DFT results

Formula, Space group, Case, Theory, Remark, Result, measured
Hg2Cd2Se3Te, Pm, -, DFT-r2SCAN, -, a-axis lattice constant 7.233 angstrom; b-axis length 4.434 angstrom; lattice constant c 7.652 angstrom; calculated density 6.702 g/cc; mean NN distance 2.688 angstrom; interaxial angle β in the conventional cell 90.03 degrees, -
Zr2YN3, I4/mmm, "biaxially strained by +1% in the (001) plane, cell otherwise fixed", DFT-HSE06, -, average DOS within approximately ±0.2 eV of the Fermi level 0.204 states/eV per atom; energy difference ΔE with respect to the unstrained lattice 4.496 meV/atom; avg. in-plane stress (+ = tension) 5.522 GPa, -
Cs2SICl3Br2, Fmm2, -, PET-MAD-S 1.6 (machine-learned potential), -, S-wave velocity of the polycrystalline material 1.377 km/s; Debye temperature from elastic wave velocities 139.7 K, -
CuNiLaSi, P-6m2, -, DFT-r2SCAN, doubtful, ρ_ph(300 K) along c 128.2 μΩ·cm, -
Cu7Zn, Fm-3m, -, DFT-r2SCAN, -, average DOS within approximately ±0.2 eV of the Fermi level 0.298 states/eV per atom, -
AgLi2Y3, P4/mmm, -, DFT-PBEsol, -, incompressibility 42 GPa, -
VKF2Cl2, P4/mmm, -, HSE03, doubtful, calculated bandgap energy 2.0 eV, -
InAl3O4, Amm2, -, DFT-r2SCAN, -, average electron effective mass 0.94 m_e, -
Co2CaO6, P-31m, [11-20] axis strained uniaxially by +1.5%, DFT-PBEsol, -, average DOS within approximately ±0.2 eV of the Fermi level 0.547 states/eV per atom; near-E_F spin polarization -93.68 %; largest local spin magnetic moment μ_spin 1.121 Bohr magnetons; energy difference ΔE with respect to the unstrained lattice 1.258 meV/atom; uniaxial stress σ (positive in tension) 2.476 GPa, -
PtGe (platinum monogermanide), C2/m, P = 2 GPa, DFT-PBEsol, -, atomic volume 18 A^3/atom, PtGe (Pnma) at ambient pressure: volume 16.08 Å³/atom (diffraction)
LiNa3Te2, P-4m2, -, DFT-HSE06, -, calculated minimum direct band gap 3.032 eV, -
CuTaTi, P4/nmm, -, DFT-r2SCAN, -, atomic volume 15 A^3/atom, -
La4S2TeSeH4, C2/m, +1.6% biaxial strain in the (001) plane, TPSSh, -, calculated minimum direct band gap 2.712 eV, -
Ti5Ag3, P-4m2, -, DFT-r2SCAN, -, net magnetic moment μ 0.4 Bohr magnetons per atom, -
GaPd2Mg, P4/mmm, -, DFT-r2SCAN, -, atomic volume 15 A^3/atom, -
Zn7Se3Te4, R3m, -, PET-MAD-S 1.6 (machine-learned potential), -, incompressibility 52 GPa, -